Task: estimate the PBEsol result for Lu3PdNi2 (P4/mmm).
Answer: bulk modulus 108 GPa

Q: What does PET-OMat-S+D3(BJ) (machine-learned potential) give for tetragonal zinc indium sulfide Zn5In2S8 (I-4m2, No. 119)?
A: The bulk modulus is 57 GPa.

Q: What does SevenNet-0 (machine-learned potential) give for monoclinic PbSi6C3Ge4 (Cm, No. 8)?
A: The bulk modulus is 65 GPa.

Q: What does r2SCAN give for tetragonal molybdenum vanadium nitride MoV2N (P4/nmm, No. 129)?
A: The bulk modulus is 264 GPa.

Task: estimate the r2SCAN result for TaCo (R-3m) (remark: doubtful: the cell is unstable against strain in DFT).
Answer: bulk modulus 180 GPa

Q: What does r2SCAN give for gamma-CuI?
A: The bulk modulus is 44 GPa.
In experiments on it, the bulk modulus is 36.6 GPa (powder, high-pressure neutron diffraction).

Q: What does PBEsol give for monoclinic SnSc4AsTe2 (P2/m, No. 10) (at the lattice parameters of Sc4GeAsTe2)?
A: The bulk modulus is 89 GPa.

Q: What does PET-OMat-S (machine-learned potential) give for LiIrNiGa (F-43m) (on the lattice of MgIrNiGa)?
A: The bulk modulus is 92 GPa.

Task: estimate the PET-OMat-S (machine-learned potential) result for trigonal molybdenum iridium nickel silicide Mo3Ir2NiSi3 (P3m1, No. 156) (at the lattice parameters of Mo3Co2NiSi3).
Answer: bulk modulus 299 GPa

Q: What does SevenNet-0 (machine-learned potential) give for orthorhombic intermetallic LaNi3PtAl6 (Amm2, No. 38)?
A: The bulk modulus is 130 GPa.

Q: What does PET-OMat-S (machine-learned potential) give for tetragonal intermetallic HfZnPd6 (P4/mmm, No. 123)?
A: The bulk modulus is 156 GPa.

Q: What does PBEsol give for monoclinic intermetallic ZrTi2V6 (C2/m, No. 12) (at the lattice parameters of ZrTi2Nb6)?
A: The bulk modulus is 56 GPa.

Q: What does PET-OMat-S (machine-learned potential) give for tetragonal nickel manganese antimonide Ni2MnSb (P4_2/mmc, No. 131)?
A: The bulk modulus is 121 GPa.

Q: What does r2SCAN give for GdSb2O4Cl (P4/mmm)?
A: The bulk modulus is 84 GPa.

Task: estimate the PBEsol result for tetragonal iron nickel boride Fe2NiB2 (P4/mbm, No. 127).
Answer: bulk modulus 254 GPa

Task: estimate the r2SCAN+D3(BJ) result for ZrNAt (Pmmn).
Answer: bulk modulus 41 GPa

Task: estimate the SevenNet-0 (machine-learned potential) result for MnFe8Ni3 (Pmmm).
Answer: bulk modulus 186 GPa

Task: estimate the MACE-MPA-0 (machine-learned potential) result for rhombohedral potassium yttrium indium chloride KYIn2Cl6 (R3, No. 146).
Answer: bulk modulus 12 GPa

Q: What does PET-OMat-S (machine-learned potential) give for tetragonal intermetallic Mo3Ta5 (P4/mmm, No. 123)?
A: The bulk modulus is 212 GPa.

Q: What does PET-MAD-S 1.6 (machine-learned potential) give for tetragonal intermetallic Ti2TaIr (P4/mmm, No. 123)?
A: The bulk modulus is 162 GPa.

Task: estimate the r2SCAN result for tetragonal Sr2OPo (P4/nmm, No. 129).
Answer: bulk modulus 44 GPa

Q: What does MACE-MPA-0 (machine-learned potential) give for orthorhombic Al4GaPAs4 (Imm2, No. 44) (at the lattice parameters of InAl4PAs4)?
A: The bulk modulus is 66 GPa.

Task: estimate the PBEsol result for tetragonal intermetallic Co4Ga (I4/m, No. 87).
Answer: bulk modulus 210 GPa

Q: What does MACE-MPA-0 (machine-learned potential) give for tetragonal barium hafnium selenide Ba2HfSe4 (I4/mmm, No. 139)?
A: The bulk modulus is 49 GPa.